MoWSSe3, atomically thin sheet by DFT-PBEsol -> lattice constant a 3.235 Å, lattice constant b 5.600 Å, mean distance to the nearest neighbour 2.456 Å, height between the outermost atoms 3.386 Å
VNbN2 (space group P-6), -3% (0001) biaxial strain by DFT-PBEsol -> lattice constant a 4.761 Å, lattice constant c 5.555 Å, density 7.852 g/cm³, mean distance to the nearest neighbour 2.080 Å, shortest distance from Nb to its first shell of neighbours 2.123 Å, longest distance from Nb to its first shell of neighbours 2.168 Å
Gd2O2Se (space group P-3m1), -3.6% [0001] uniaxial strain by DFT-PBE -> lattice constant a 3.948 Å, lattice constant c 6.665 Å, density 7.852 g/cm³, mean distance to the nearest neighbour 2.409 Å, shortest distance from O to its first shell of neighbours 2.266 Å, longest distance from O to its first shell of neighbours 2.347 Å [experimental value: unstrained Gd2O2Se (P-3m1): a = 3.891, c = 6.883 Å (single crystal, single-crystal diffraction)]
TiP (space group P6_3/mmc) by DFT-PBEsol -> lattice constant a 3.454 Å, lattice constant c 11.61 Å, density 4.366 g/cm³, mean distance to the nearest neighbour 2.438 Å [experimental value: a = 3.487, c = 11.65 Å (TiP type), density = 4.27 g/cm³ (hexagonal, theoretical density)]
Mo3WO12 (space group Pm), +4.5% (001) biaxial strain by rev-vdW-DF2 -> lattice constant a 4.043 Å, lattice constant b 3.889 Å, lattice constant c 13.32 Å, density 5.261 g/cm³, mean distance to the nearest neighbour 1.790 Å, shortest distance from Mo to its first shell of neighbours 1.684 Å
SnSe, sheet by DFT-PBE -> lattice constant a 4.293 Å, lattice constant b 4.392 Å, mean distance to the nearest neighbour 2.726 Å, height between the outermost atoms 2.743 Å
Nb2CN (space group R-3m), -0.75% (10-10) biaxial strain by DFT-PBEsol -> lattice constant a 3.135 Å, lattice constant c 15.22 Å, density 8.201 g/cm³, mean distance to the nearest neighbour 2.179 Å, shortest distance from N to its first shell of neighbours 2.252 Å, longest distance from N to its first shell of neighbours 2.263 Å
CaC2-type BaO2, -1.5% [110] uniaxial strain by DFT-PBEsol -> lattice constant a 3.785 Å, lattice constant c 6.838 Å, density 5.743 g/cm³, mean distance to the nearest neighbour 1.881 Å, shortest distance from Ba to its first shell of neighbours 2.678 Å, longest distance from Ba to its first shell of neighbours 2.802 Å [experimental value: unstrained BaO2 (C11, tetragonal, I4/mmm): a = 3.816, c = 6.851 Å; unstrained BaO2 (tetragonal, I4/mmm): density = 5.43 g/cm³]
α-Ti (space group P6_3/mmc) by DFT-PBEsol -> lattice constant a 2.902 Å, lattice constant c 4.586 Å, density 4.753 g/cm³, mean distance to the nearest neighbour 2.840 Å, shortest distance from Ti to another atom 2.840 Å [experimental value: a = 2.95, c = 4.68 Å (hcp, 298 K), density = 4.508 g/cm³ (α (hcp), 298 K)]
TiZrPb2O6 (space group Pmm2), +1% (010) biaxial strain by DFT-PBEsol -> lattice constant a 4.052 Å, lattice constant b 7.886 Å, lattice constant c 4.307 Å, density 7.837 g/cm³, mean distance to the nearest neighbour 2.035 Å, shortest distance from Zr to its first shell of neighbours 1.969 Å
Sc5YN6 (space group C2/m) by DFT-PBEsol -> lattice constant a 13.99 Å, lattice constant b 3.208 Å, lattice constant c 6.424 Å, density 4.708 g/cm³, mean distance to the nearest neighbour 2.212 Å, β of the conventional cell 103.3 °
Mn2SrAs2 (space group P-3m1) by DFT-PBEsol (remark: not the ground state) -> lattice constant a 3.962 Å, lattice constant c 7.249 Å, density 5.854 g/cm³, mean distance to the nearest neighbour 2.511 Å, shortest distance from Mn to its first shell of neighbours 2.371 Å, longest distance from Mn to its first shell of neighbours 2.413 Å [experimental value: a = 4.29, c = 7.24 Å (trigonal, corrugated honeycomb Mn layers, single crystal, 5 K, single-crystal neutron diffraction)]